How well do first-principles methods describe nitronium nitrate (N2O5) (P63/mmc)?

Volume
- calculated, r2SCAN+D4: 11.34 Å³/atom
- calculated, r2SCAN+D3(BJ): 11.32 Å³/atom
- calculated, rev-vdW-DF2: 11.59 Å³/atom
- calculated, r2SCAN+rVV10: 11.31 Å³/atom
- calculated, HSE06+D3: 11.99 Å³/atom
- calculated, PET-MAD-S 1.6+D3(BJ) (machine-learned potential): 11.34 Å³/atom
- measured: 11.89 Å³/atom (diffraction)

Formation energy
- calculated, r2SCAN+rVV10: -0.177 eV/atom
- calculated, r2SCAN+D4: -0.15 eV/atom
- measured: -43.1 kJ/mol, or -0.0638 eV per atom (formation enthalpy, at 298 K)
- measured: -42 kJ/mol, or -0.0622 eV/atom (formation enthalpy, solid, 298 K)
- measured: -41.8 kJ/mol, or -0.0619 eV/atom (formation enthalpy, solid, 298 K)
- measured: -43.1 kJ/mol, or -0.06381 eV/atom (formation enthalpy, 298 K, evaluated value quoted from the CRC Handbook)

Lattice constant c
- calculated, HSE06+D3: 6.522 Å
- measured: 6.66 Å (293 K)

Density
- calculated, HSE06+D3: 2.135 g/cm³
- calculated, r2SCAN+D4: 2.21 g/cm³
- calculated, r2SCAN+rVV10: 2.27 g/cm³
- measured: 2000 kg/m³, or 2 g/cm³ (solid, 298 K)
- measured: 2.05 g/cm³ (hexagonal, 288 K)

Lattice constant a
- calculated, HSE06+D3: 5.452 Å
- measured: 5.45 Å (293 K)
- measured: 5.41 Å (213 K)